Simulation summary

Within OFR2, the (100) face of rubidium silver gallium fluoride (RbAgGaF6) (C2) (t_film = 11.5 Å) is found to have an electron affinity (EA) of 6.94 eV.
Within DFT (LDA), the (100) surface of AlBN2 (P-4m2) (9.8 Å film) is found to have an electron affinity (EA) of 3.77 eV.
The (001) face of KICl2 (potassium dichloroiodate) (C2/c) (t_film = 17.3 Å) was studied in DFT-PBEsol, where its electron affinity (EA) equals 4.01 eV.
The (10-10) surface of CaZnO2 (P3121) (15.7 Å film) was studied in PBEsol+D3(BJ), where its electron affinity (EA) equals 2.16 eV.
Within HISS, a (110) thin film of lead tin selenide (Pb3SnSe4) (≈12-Å-thick layer, film plane {100} in the underlying cubic frame, outermost Sn exchanged for Ge) is found to have an electron affinity (EA) of 3.32 eV.
The (100) face of ZnAgAsO4 (I-4) (t_film = 5.0 Å) was studied in HISS+SOC, where its electron affinity (EA) equals 3.25 eV.
The (100) face of ordered Cd0.4Zn0.6Se (I-4m2) (t_film = 4.1 Å) was studied in DFT-r2SCAN, where its electron affinity (EA) equals 3.45 eV.
Within DFT-r2SCAN, the (100) face of beryllium zinc selenide (BeZnSe2) (Pmn2_1) (t_film = 9.5 Å) is found to have an electron affinity (EA) of 3.26 eV.
Within optPBE-vdW, the (11-20) face of titanium tin oxide (Ti2SnO6) (P-31m) (t_film = 10.0 Å) is found to have an electron affinity (EA) of 5.30 eV.
The (010) face of ordered InP0.5As0.5 (Cm) (t_film = 10.6 Å) was studied in r²SCAN+D3(BJ)-ATM, where its electron affinity (EA) equals 4.04 eV.
The (110) face of calcium gold nitride (Ca2AuN) (Cmcm) (t_film = 3.4 Å) was studied in DFT (LDA), where its electron affinity (EA) equals 2.34 eV.
Arsenic replacing phosphorus in a sheet of AlNaP2Se6 (with 25% arsenic) was studied in DFT-r2SCAN, where its electron affinity (EA) equals 4.11 eV.
Within DFT-r2SCAN, the (010) face of calcium zirconium tin sulfide (Ca2ZrSnS6) (P2_1/c) (t_film = 10.5 Å) is found to have an electron affinity (EA) of 5.14 eV.
The (010) face of GaIn4As4Sb (Cm) (t_film = 8.6 Å) was studied in HISS, where its electron affinity (EA) equals 3.72 eV.
Within HISS, the (11-20) face of ZnO (zinc oxide) (R3m) (t_film = 8.1 Å) is found to have an electron affinity (EA) of 3.66 eV. In the lab, ZnO (P63mc) shows an electron affinity of 4.38 eV ((11-20) face).
Within DFT (LDA), a (010) thin film of thallium indium iodide (Tl4InI5) (thickness ~10 Å, Au replacing the outermost In atoms) is found to have an electron affinity (EA) of 4.02 eV.